Simulation summary

1. HfCuY2O6 (P2_1/c, no. 14): DFT-r2SCAN largest atomic moment 0.69 μB, magnetisation 0.00 T, lead of parallel spins over the best other order -2 meV per magnetic atom
2. AgCu2Se2 (Pmma): DFT-r2SCAN energy of formation -0.14 eV per atom
3. ZnInHfN3 (P21): DFT-r2SCAN energy of formation -0.76 eV per atom
4. Ga2N (C2221): DFT-r2SCAN energy above competing phases 35 meV/atom, states at Fermi level 0.10 per eV per atom
5. NbTa2O8 (P1, no. 1): DFT-r2SCAN net moment 0.00 μB per atom
6. Rh3Nb (Pm-3m, no. 221): DFT-r2SCAN volume 14.4 Å³ per atom [observed: volume 14.34 Å³/atom (diffraction)]
7. TiZnSb2O6 (I-42d, no. 122): r2SCAN+rVV10 energy of formation -2.00 eV per atom
8. GaIn2Mg (P1, no. 1): DFT-r2SCAN volume 24.5 Å³ per atom
9. CuNi2Si2 (Cmcm, no. 63): DFT-r2SCAN density 6.85 g/cm³, energy above competing phases 72 meV/atom, cohesive energy 4.82 eV/atom, states at Fermi level 0.31 per eV per atom
10. Be2SiO2NF (P2_1/m, no. 11): DFT-r2SCAN density 2.93 g/cm³, cohesive energy 5.96 eV/atom
11. HfMo2O6 (P21/c): DFT-r2SCAN density 7.55 g/cm³, energy above competing phases 24 meV/atom, cohesive energy 6.50 eV/atom, states at Fermi level 0.09 per eV per atom
12. Bi2Cr2Ca (P2_1/m, no. 11): DFT-r2SCAN volume 23.9 Å³ per atom
13. Zr2Fe2In (Cmmm), (041) surface: DFT-r2SCAN work function 3.91 eV
14. NbPtLaO6 (P2_1/c, no. 14): DFT-r2SCAN calculated least direct gap 1.64 eV
15. Tc4BeLi2N8 (R-3m, no. 166): r2SCANh energy of formation -0.45 eV per atom
16. Os4Ba3O12 (Im-3m, no. 229): DFT-r2SCAN net moment 0.00 μB per atom
17. GeTeS (Cc, no. 9): r2SCAN+rVV10 volume 30.9 Å³ per atom
18. Ac2CoN2 (I4/mmm): DFT-PBEsol bulk modulus 111 GPa
19. Al3Ti5Ba (P2_1/m, no. 11): DFT-r2SCAN energy of formation -0.22 eV per atom
20. Cu2BaO3 (I4_1/amd, no. 141): r2SCAN+U shear modulus 24 GPa, Young's modulus 66 GPa
21. (101)-oriented WGe2 surface (I4/mmm, no. 139): DFT-r2SCAN work function 4.93 eV
22. ordered CuTe0.2S0.8 (Pm, no. 6): DFT-r2SCAN density 5.19 g/cm³, energy above competing phases 12 meV/atom, cohesive energy 3.60 eV/atom, states at Fermi level 0.66 per eV per atom
23. (11-22)-oriented AlCrV surface (P3m1, no. 156): DFT-r2SCAN surface energy 2.22 J/m²
24. Te2SO3 (P1): r2SCAN+rVV10 volume 19.9 Å³ per atom